Crystal & Symmetry & System & Functional & Remark & Result & experiment \\
\hline
YBa$_{2}$AsO$_{6}$ & Fm-3m & in the Ba$_{2}$ScAsO$_{6}$ lattice & evGW0@r2SCAN & - & calculated VBM–CBM gap 6.49 eV & - \\
Nb$_{3}$Se$_{2}$ & I4/mmm & - & vdW-DF-cx & doubtful: it includes the strain energy of another functional's geometry & formation enthalpy -0.61 eV atom⁻¹ & - \\
Al$_{3}$Li$_{2}$NiY$_{3}$ & P-62m & - & HSE06 hybrid DFT & doubtful: it includes the strain energy of another functional's geometry & formation enthalpy -0.37 eV atom⁻¹ & - \\
WC-type NbN & - & [11-20], [0001] shear strain component = +2.4% & r2SCAN meta-GGA & - & frequency of the lowest Γ-point optical mode (negative values denote imaginary frequencies) 497.0 cm-1 & - \\
Mg3Zn2S5 & I-4m2 & - & r2SCAN meta-GGA & without LO-TO splitting & highest optical phonon frequency at Γ 427 cm-1 & - \\
ReWTa$_{4}$ & P4/mmm & - & DFT (PBEsol) & - & frequency of the lowest Γ-point optical mode (negative values denote imaginary frequencies) 76.06 cm-1 & - \\
MoPt & Pmma & - & r2SCAN meta-GGA & - & mean atomic volume 15.1 Å³ per atom & - \\
wurtzite AlN & - & uniaxial strain ε = -1% along [0001] & SCAN+rVV10 & - & mean atomic volume 10.3 Å³ per atom & unstrained AlN (P63mc): volume = 10.43 Å³/atom (diffraction) \\
Ca2AgCuAs2 & P-6m2 & - & HSE06 hybrid DFT & - & formation enthalpy -0.86 eV atom⁻¹ & - \\
AgRuO$_{4}$ & I-4 & - & OFR2 & - & N(E) within ~0.2 eV of E$_{F}$ 0.660 states/eV per atom; spin polarisation in the vicinity of the Fermi level 66.86 %; largest single-site spin moment (m$_{max}$) 0.445 μ_B & - \\
WRu2Cu & Fm-3m & - & r2SCAN meta-GGA & - & crystal density 13.58 g cm⁻³; average nearest-neighbor distance 2.613 Å; lattice parameter along the a axis 6.036 Å; Cu-site bond length averaged over the 8 nearest neighbours 2.613 Å & - \\
GaAsO$_{4}$ & I4$_{1}$/amd & - & r2SCAN meta-GGA & - & hole eff. mass (directional harmonic avg.) 2.033 m_e & - \\
BiLi$_{2}$K & R-3m & - & HSE06 hybrid DFT & - & formation enthalpy -0.57 eV atom⁻¹ & - \\
RhCuF$_{4}$ & Cmmm & - & r2SCAN+D3(BJ) & without LO-TO splitting & highest optical phonon frequency at Γ 491 cm-1 & - \\
SnCs$_{2}$H$_{6}$ & Fm-3m & - & r2SCAN meta-GGA & - & crystal density 3.626 g cm⁻³; average nearest-neighbor distance 2.162 Å; lattice parameter along the a axis 8.944 Å; Cs-site bond length averaged over the 12 nearest neighbours 3.183 Å & - \\
V$_{2}$Mo & Fd-3m & - & r2SCAN meta-GGA & - & K$_{0}$ 227 GPa & - \\